In4PSb3 (space group Amm2)
functional: PW91
remark: doubtful: it includes the strain energy of another functional's geometry
formation energy: -0.13 eV per atom

Ge3HfSn2S9 (space group Cmmm)
functional: DFT-r2SCAN
formation energy: -0.16 eV per atom

3C-silicon carbide, +2% (111) biaxial strain
functional: DFT-HSE06
calculated band gap: 2.14 eV
experiment: unstrained SiC (cubic, F-43m): band gap = 2.39 eV (300 K)

Fe5Cu3 (space group I4/mmm)
functional: DFT-PBE
density: 8.217 g/cm³
mean distance to the nearest neighbour: 2.542 Å
lattice constant a: 5.084 Å
lattice constant c: 7.348 Å
mean distance from the Fe site to its 12 nearest neighbours: 2.561 Å

Hf2Ti7 (space group Amm2), +2% strain applied along the [100] axis
functional: DFT (LDA)
longest distance from Hf to its first shell of neighbours: 3.071 Å
mean transverse strain: -0.420 %

In3Ga4AlSe8 (space group P3m1), uniaxial [1-100] strain of +2%, laterally clamped
functional: HSE06@PBE
calculated smallest direct gap: 1.099 eV

potarite (PdHg), +4.5% (001) biaxial strain
functional: DFT-PBE
lattice constant a: 3.223 Å
lattice constant c: 3.514 Å
density: 13.97 g/cm³
mean distance to the nearest neighbour: 2.877 Å
shortest distance from Pd to its first shell of neighbours: 2.877 Å
longest distance from Pd to its first shell of neighbours: 3.223 Å
experiment: PdHg (potarite, P4/mmm): density = 14.88 g/cm³ (measured on natural mineral); unstrained PdHg (P4/mmm): a = 3.026, c = 3.702 Å (X-ray diffraction)

Y3In2Al2GaN8 (space group Cm), -1.2% strain applied along the [100] axis
functional: DFT-PBEsol
volume: 11.8 Å³ per atom

Sn3Ge2SiN8 (space group Pm), -0.75% strain applied along the [100] axis
functional: DFT-PBE
lattice constant a: 8.209 Å
lattice constant b: 3.254 Å
lattice constant c: 8.318 Å
density: 5.376 g/cm³
mean distance to the nearest neighbour: 1.896 Å
shortest distance from N to its first shell of neighbours: 1.748 Å

W2S3Se, freestanding sheet, in-plane strain: +2%, biaxial
functional: optB88-vdW
remark: doubtful
electron affinity: 4.59 eV

TeSe3 (space group P4/mmm), +1.6% uniaxial strain along [001], other dimensions held
functional: PET-OMAD-S (machine-learned potential)
lowest optical phonon at the zone centre (negative if imaginary): 60.69 cm⁻¹

BaSrZrTiO6 (space group Pmm2), uniaxial [001] strain of +1.5%, laterally clamped
functional: DFT-PBE
energy relative to the unstrained cell: 1.251 meV/atom
uniaxial stress, positive in tension: 2.138 GPa

aluminum nitride, -1.5% biaxial strain parallel to (0001), zero out-of-plane strain
functional: MEAM (force field)
energy relative to the unstrained cell: 8.137 meV/atom
mean in-plane stress, positive in tension: -8.636 GPa

Pb7SnS4Se4 (space group Cmmm)
functional: PET-MAD-S 1.6 (machine-learned potential)
remark: without LO-TO splitting
highest zone-center phonon: 212 cm⁻¹

InAlO3 (space group R32), -1.5% (11-20) biaxial strain
functional: HSE06@PBE
calculated smallest direct gap: 4.286 eV

LaYAl2O6 (space group R32), -2% strain applied along the [0001] axis
functional: DFT-r2SCAN
calculated smallest direct gap: 5.056 eV